Simulation summary

crystal & space group & system & theory & remark & result & measured \\
\hline
AgMn$_2$Te$_4$Tl & I$\bar{4}$2m, no. 121 & - & DFT-r2SCAN & - & net spin moment 0.00 μB/atom & - \\
SeZn & - & - & PET-OMAD-S (machine-learned potential) & - & directionally averaged lattice thermal conductivity κ$_L$ at 300 K 18.46 W/(m·K); lattice thermal conductivity (κ$_{xx}$ + κ$_{yy}$ + κ$_{zz}$)/3 at 300 K with one isotope per element 19.38 W/(m·K) & thermal conductivity = 19 W/(m K) (sphalerite) \\
InN$_2$Sc & P2/m, no. 10 & - & DFT-PBEsol & - & calculated band gap 1.52 eV & - \\
In3GaP4 & Pm & - & r2SCANh & - & calculated band gap 1.57 eV & In0.75Ga0.25P (P63mc): band gap = 1.6 eV (nanostructure, 10 K, photoluminescence assigned to band-to-band emission) \\
BaBe2PAs & I4mm & - & PET-OMAD-S (machine-learned potential) & - & cell volume per atom 18.4 Å³ per atom & - \\
Ba3TiSn2O9 & P-3m1 & - & r2SCAN+D3(BJ)-ATM & doubtful & hole effective mass m$_h$* harmonically averaged over directions 1.107 mₑ & - \\
CdMg$_2$Se$_4$Zn & P$\bar{4}$m2, no. 115 & -2% biaxial strain in the (110) plane & MACE-MPA-0 (machine-learned potential) & - & cell volume per atom 26.6 Å³ per atom & - \\
CuGd$_3$O$_6$ & P$\bar{1}$, no. 2 & - & DFT-r2SCAN & - & bulk modulus B$_0$ 138 GPa & - \\